DFT results

NbAs2 [C2/m, no. 12] / DFT-PBEsol / V/N 17.7 Å³/atom; vs measured: volume = 18.01 Å³/atom (295 K, diffraction)
Mo3Ag [Pm-3m, no. 221] / DFT-r2SCAN / bulk modulus 236 GPa
Ga4As3Sb [I-42m] / PET-OMAD-S (machine-learned potential) / bulk modulus 60 GPa
reidite (ZrSiO4) [I4_1/a, no. 88] / DFT-PBE / V/N 10.1 Å³/atom; vs measured: volume = 9.81 Å³/atom (diffraction)
AlB2N3 [I-4m2] / DFT-PBE / modulus of rigidity (Hill average) 223.5 GPa / aggregate Young's modulus Y (VRH) 531.3 GPa / elastic stiffness c11 645.7 GPa / elastic stiffness c12 33.64 GPa / elastic stiffness c13 153.9 GPa
BGaAl2N4 [I-4, no. 82] / DFT-PBEsol / zero-frequency electronic refractive index (directional average) 2.264 / linear birefringence (e-ray index minus o-ray index) 0.015
YAg2Al [Fm-3m, no. 225] / DFT-PBEsol / bulk modulus 95 GPa
LaIr2Si2 [I4/mmm] / DFT-PBEsol / electronic DOS in a window of about ±0.2 eV centered on the Fermi energy 0.393 states/eV per atom / modulus of rigidity (Hill average) 108.2 GPa / aggregate Young's modulus Y (VRH) 266.6 GPa / elastic stiffness c11 314.9 GPa / elastic stiffness c12 139.3 GPa / elastic stiffness c13 95.92 GPa
HfScN2 [P4/mmm] / SCAN (remark: doubtful: it includes the strain energy of another functional's geometry) / mixing enthalpy with respect to Fm-3m HfN and Fm-3m ScN -78.57 meV atom⁻¹
ordered Si0.5Ge0.5 [P-3m1, no. 164] / DFT-PBEsol (remark: doubtful: the gap is so narrow that the bands may be crossed or inverted) / theoretical bandgap 0.05 eV; vs measured: Si0.5Ge0.5 (alloy, amorphous): optical gap = 1.45 eV (film, hydrogenated a-Si,Ge:H, about 50 at.% Ge, glow discharge, Tauc plot)
L21 HfPd2Al, at 8 gigapascals / DFT (LDA) / V/N 15.0 Å³/atom
B2AsSb [R3m, no. 160], at 4 gigapascals / DFT (LDA) / V/N 15.0 Å³/atom